Calculated properties

PET-OMAD-S (machine-learned potential) run on Hf2TiNbN4 [R3m], +1% biaxial strain in the (0001) plane finished: V/N = 10.7 A^3/atom
DFT-PBEsol run on VTaNb2N4 [P3m1], P3m1 order with 14% unlike pairs finished: V/N = 10.1 A^3/atom
DFT-r2SCAN run on Cu1 Se4 W1 [P1̄] finished: V/N = 21.7 A^3/atom
RPBE+D3 run on CuPt-ordered In₀.₅Ga₀.₅Sb [R3m] finished: V/N = 32.8 A^3/atom
GFN1-xTB (tight binding) run on ordered Al₀.₂₅Ga₀.₇₅N [P3m1], -1.5% strain applied along the [112̄0] axis finished: V/N = 12.7 A^3/atom
revPBE run on La1 Na1 O4 V1 [I4mm], ISPIN = 1 finished: V/N = 13.0 A^3/atom
DFT-PBEsol run on LaY5Al2O12 [Cm] finished: V/N = 13.2 A^3/atom
DFT-PBEsol run on Ag1 In2 Sn1 [R3m] finished: V/N = 24.8 A^3/atom
PBEsol+D3 run on zinc-blende aluminum arsenide [F4̄3m], biaxial ε∥ = +2.25%, (001) plane finished: V/N = 23.1 A^3/atom [experiment: unstrained AlAs (F-43m): volume 22.67 Å³/atom (diffraction)]
Tersoff (force field) run on 2H-silicon carbide, -1.5% strain applied along the [112̄0] axis finished: V/N = 10.3 A^3/atom [experiment: unstrained SiC (P63mc): volume 10.34 Å³/atom (diffraction)]
DFT (LDA) run on Sr2IrO4 [I4/mmm], at 1.5 GPa finished: V/N = 13.2 A^3/atom [experiment: Sr2IrO4 (I41/acd) at ambient pressure: volume 13.89 Å³/atom (diffraction)]
DFT-PBE run on Ta5VC2N4 [Cm] finished: V/N = 11.5 A^3/atom